Al2GaBNP3 [Amm2] / MACE-MPA-0 (machine-learned potential) / bulk modulus 82 GPa
TiGeSi [F222], Zn substituting for Si, 1 in 12 / MACE-MPA-0 (machine-learned potential) / substitution energy 0.61 eV
ordered AlSb0.75As0.25 [P-43m, no. 215] / PBE+D3(BJ) (remark: doubtful: it includes the strain energy of another functional's geometry) / energy of mixing from AlSb and AlAs in the F-43m structure 23.58 meV/atom
Ni-Cu compound NiCu [C2/m, no. 12] / DFT (PBEsol) / shortest distance between two atoms 2.435 Å
Cu, (001) surface, 7.3-Å-thick slab / DFT (PBEsol) / theoretical band gap 0.00 eV [experimental value: bulk Cu (Fm-3m): band gap 0 eV (a metal, no gap)]
rutile CrO2 / DFT (PBEsol) / volume 9.3 Å³ per atom [experimental value: volume 9.50 Å³/atom (diffraction)]
BAs [P3m1], sheet, 3 layers / GLLB-SC / theoretical smallest direct gap 1.083 eV [experimental value: bulk BAs (zinc blende, F-43m): smallest direct gap 4.12 eV (300 K, spectroscopic ellipsometry)]
D019 Ti3Al, neutral H interstitial (H_i), 24-atom supercell, Al-rich conditions / PET-OMat-S (machine-learned potential) / formation energy -0.69 eV
Hf2CN [P4/mmm], B substituting for C, 25% B / DFT (PBEsol) / lattice constant a 3.232 Å / lattice constant c 4.562 Å / mean distance from the doped site to its 6 nearest neighbours 2.298 Å / change in volume per atom 1.289 %
In2ScAlO6 (indium scandium aluminum oxide) [Cm, no. 8] / MACE-MPA-0 (machine-learned potential) (remark: doubtful: the cell and its end members may not have kept one structure) / energy of mixing from InScO3 and InAlO3 in the C2/m structure 31.66 meV/atom
ordered CdTe0.75Se0.25 [P-43m, no. 215] / Stillinger-Weber (force field) / bulk modulus 45 GPa
MgCuO2 (magnesium copper oxide) [P2_1/m, no. 11], substitutional Ga impurity at the Cu site (GaCu) (site 2 of 2), site fraction 1/8 / DFT (r2SCAN) / substitution energy -2.82 eV
Cs3TeF [Pm-3m, no. 221], substitutional As impurity at the Te site (AsTe), site fraction 1/7 / DFT (PBE) / lattice constant a 5.912 Å / mean distance from the doped site to its 12 nearest neighbours 4.164 Å / change in volume per atom -0.262 %
delta′-NbN, substitutional Ta impurity at the Nb site (TaNb), site fraction 1/18 / PET-MAD-S 1.6 (machine-learned potential) / substitution energy 0.09 eV
CsLiCrO4 (cesium lithium chromium oxide) [F-43m, no. 216], (110) surface, 14.5-Å-thick slab / DFT (r2SCAN) (remark: doubtful) / electron affinity 4.12 eV
TiTa3Al2C2 [P3m1], Ge substituting for C (next to 6 Ta), 1 in 8 / DFT (r2SCAN) / substitution energy 5.37 eV
Ti3VO8 [Cmmm] / DFT (LDA) (remark: doubtful: the average over energy may be far from the value at the Fermi level itself, and can even change the other way) / spin polarisation near the Fermi level 80.14 %
TiSn2SSe5 [P3m1], neutral S-on-Se antisite (site 4 of 5), 36-atom cell / PBE+D3(BJ) / mean outward shift of the defect site's first shell of neighbours -0.045 Å / largest shift of a host atom 0.050 Å
Sn3SSe5, substitutional Cl impurity at the Se site (ClSe) (site 4 of 5) in a sheet, site fraction 1/15 / DFT (r2SCAN) / lattice constant a 3.823 Å / lattice constant b 19.77 Å / height between the outermost atoms 3.253 Å / mean distance from the doped site to its 3 nearest neighbours 2.812 Å / change in area per atom 0.345 %
AlInGa2As4 (aluminum indium gallium arsenide) [Pm, no. 6] / PET-MAD-S 1.6 (machine-learned potential) / formation energy -0.44 eV per atom
NbWMo2Se8 [Pmm2], neutral Mo vacancy (site 2 of 2), 24-atom cell, from the pure elements / MACE-MPA-0 (machine-learned potential) (remark: doubtful: it includes the strain energy of another functional's geometry) / formation energy 3.85 eV
TiPtSi2 (titanium platinum silicide) [Pmc2_1, no. 26], (010) surface, 9.4-Å-thick slab / DFT (LDA) / density of states within about 0.2 eV of the Fermi level 0.602 states/eV per atom
ordered Sn0.25Ge0.75 [P3m1, no. 156], substitutional Ga impurity at the Ge site (GaGe) (next to 4 Ge), site fraction 1/27 / DFT (PBEsol) / substitution energy -0.22 eV
Heusler Ni2MnSn, substitutional Mg impurity at the Mn site (MgMn), Mg doping level: 12.5% / optB88-vdW / density of states within about 0.4 eV of the Fermi level 0.625 states/eV per atom / spin polarisation near the Fermi level -22.27 % / net spin moment of the cell 26.71 μB / largest spin moment on one atom 3.438 μB